GeSbSe4 [R-3m, #166] | r²SCAN+rVV10 | average volume per atom: 27.1 Å^3/atom
Co2Sb2O5 [I41/a] | r²SCAN+U+rVV10 | average volume per atom: 13.7 Å^3/atom
Ir2Sc2B [Pmmm, #47] | r²SCAN | average volume per atom: 15.7 Å^3/atom
Zn2ZrGeN4 [Pc] | r²SCAN | average volume per atom: 12.5 Å^3/atom
Cr3TeSe2 [P63/mmc, #194] | r²SCAN+rVV10 | average volume per atom: 20.3 Å^3/atom
InZn2AgTe4 [I-4, #82] | r²SCAN+rVV10 | average volume per atom: 30.6 Å^3/atom
NiCrSi2 [R3, #146] | r²SCAN | average volume per atom: 11.7 Å^3/atom
In2MnV [P-1, #2] | r²SCAN | average volume per atom: 19.8 Å^3/atom
CuAlSn2O6 [P42/mnm] | r²SCAN+rVV10 | average volume per atom: 11.0 Å^3/atom
AlMg2LiTe4 [I-42m, #121] | r²SCAN+rVV10 | average volume per atom: 31.6 Å^3/atom
Pr4Co3O10 [P21/c] | r²SCAN+U | average volume per atom: 12.3 Å^3/atom
NaBC2O6 [I-42d] | HSE | average volume per atom: 12.1 Å^3/atom
Ga2V5P [I4/mcm, #140] | r²SCAN | average volume per atom: 13.2 Å^3/atom
Ni3P2 [P-3m1, #164], nonmagnetic calculation | r²SCAN+rVV10 | average volume per atom: 12.0 Å^3/atom
OsIrO4 [I41md, #109] | r²SCAN | average volume per atom: 10.6 Å^3/atom
InTlSiF6 [Fm-3m, #225] | r²SCAN+rVV10 | average volume per atom: 16.1 Å^3/atom
Ni3CaBaGe2 [Pmma, #51] | r²SCAN | average volume per atom: 20.0 Å^3/atom
Mn2CoSi3 [P3] | r²SCAN | average volume per atom: 11.4 Å^3/atom
MnAgKTe2 [P4/nmm, #129] | r²SCAN+rVV10 | average volume per atom: 29.6 Å^3/atom
TlCo2Sc [Pmma, #51] | GGA-PBEsol | average volume per atom: 16.2 Å^3/atom
ZrMnNi [Amm2] | r²SCAN | average volume per atom: 15.2 Å^3/atom
P2Se3 [P21/c] | r²SCAN+rVV10 | average volume per atom: 25.3 Å^3/atom
Be4NaN3 [Cmcm, #63] | r²SCAN | average volume per atom: 7.9 Å^3/atom
orthorhombic chromium orthovanadate [Cmcm, #63] | r²SCAN+U | average volume per atom: 11.5 Å^3/atom; vs experiment: volume 11.38 Å³/atom (diffraction)
Co2BaGeO6 [P-1, #2] | r²SCAN+U | average volume per atom: 12.5 Å^3/atom
TiCu2SeO6 [P6322, #182] | r²SCAN+rVV10 | average volume per atom: 11.0 Å^3/atom
TaAl2ZnS6 [P2/m, #10] | r²SCAN+rVV10 | average volume per atom: 18.4 Å^3/atom
Ga2GeO5 [R-3m, #166] | r²SCAN | average volume per atom: 12.3 Å^3/atom
LiFeN [Pmn21] | LDA | average volume per atom: 8.9 Å^3/atom
Cu2SrBa3Se4 [P-1, #2] | r²SCAN | average volume per atom: 30.5 Å^3/atom
TlSbSeS [P21/m] | vdW-DF3-opt2 | average volume per atom: 27.6 Å^3/atom
Ni2·H2O [Cmm2, #35] | r²SCAN+rVV10 | average volume per atom: 8.1 Å^3/atom